Simulation summary

Task: estimate the vdW-DF-cx result for a zirconium substitutional on hafnium in HfTi2N3 [P-3m1, #164] (substitution level 1/4).
Answer: density of states within about 0.4 eV of the Fermi level 0.369 states/eV per atom

Task: estimate the PBEsol result for a sodium substitutional on europium in europium hexaboride [Pm-3m, #221] (substitution level 1/4).
Answer: density of states within about 0.4 eV of the Fermi level 0.783 states/eV per atom, spin polarisation near the Fermi level 94.03 %, net spin moment of the cell 19.89 μB and largest spin moment on one atom 6.428 μB

Q: What does LDA give for an isolated sheet of MnBi2Se2Te2 [R-3m, #166] (2 ML)?
A: The ionization energy is 4.8 eV.

Task: estimate the PBE0@PBE result for an isolated sheet of orthorhombic germanium monoselenide (3 ML).
Answer: calculated band gap 2.0 eV
As measured, GeSe (Pnma) has a band gap of 1.26 eV (nanostructure, 4 layers, diffuse reflectance).

Task: estimate the r2SCAN+rVV10 result for TiMoWSnS8 [P-1, #2] (remark: doubtful: it includes the strain energy of another functional's geometry).
Answer: energy of mixing from TiMo2SnS8 and TiW2SnS8 in the C2/m structure -1.841 meV/atom

Task: estimate the PET-MAD-S 1.6 (machine-learned potential) result for a neutral H interstitial in TaWN2 [Pmm2] (32-atom cell, from the pure elements).
Answer: defect formation energy 1.2 eV

Task: estimate the TPSS result for the (010) surface of Sb4Se3Te3 [C2/m] (8.3 Å film) (remark: doubtful: it includes the strain energy of another functional's geometry).
Answer: surface energy 0.2 J/m2

Q: What does SCAN give for the (10-10) surface of Cd6Te5Se [P31m] (13.9 Å film)?
A: The ionization energy is 5.6 eV.

Q: What does PBE give for dizirconium silicide [I4/mcm, #140]?
A: The density of states within about 0.2 eV of the Fermi level is 0.501 states/eV per atom.

Q: What does PBE give for a neutral Ba vacancy in tetragonal BaFe2As2 [I4/mmm] (25-atom cell) (remark: doubtful)?
A: The density of states within about 0.4 eV of the Fermi level is 0.872 states/eV per atom.

Q: What does EAM (force field) give for the (100) surface of MoSi2-type Zr2Pd (thickness t = 8.3 Å)?
A: The surface energy is 1.7 J/m2.

Q: What does PBEsol give for a neutral tantalum monovacancy in TiTaNb2N4 [P3m1, #156] (32-atom host supercell, chemical potentials taken from the elemental phases)?
A: The defect formation energy is 3.7 eV.

Task: estimate the rev-vdW-DF2 result for a neutral chromium monovacancy in WCrSe4 [P-6m2, #187] (24-atom supercell) (remark: doubtful: the moment doesn't fit the electron count, so bands are partly filled on this k-mesh).
Answer: calculated gap between filled and empty levels 0.000 eV

Task: estimate the PBE result for a neutral aluminum monovacancy (site 4 of 4) in Al4N3P [Pm, #6] (+1.5% biaxial epitaxial strain on (001) (ordered-phase indexing), 32-atom simulation cell, elemental phases as reference).
Answer: defect formation energy 6.2 eV

Q: What does PBEsol give for the (010) surface of IrPtSi2 [P2_1/m, #11] (thickness t = 7.1 Å)?
A: The surface energy is 2.2 J/m2.

Task: estimate the LDA result for an isolated sheet of VSnS2Se2 [Pm, #6] (1L nanosheet) (remark: doubtful: it includes the strain energy of another functional's geometry).
Answer: energy of formation -0.5 eV/atom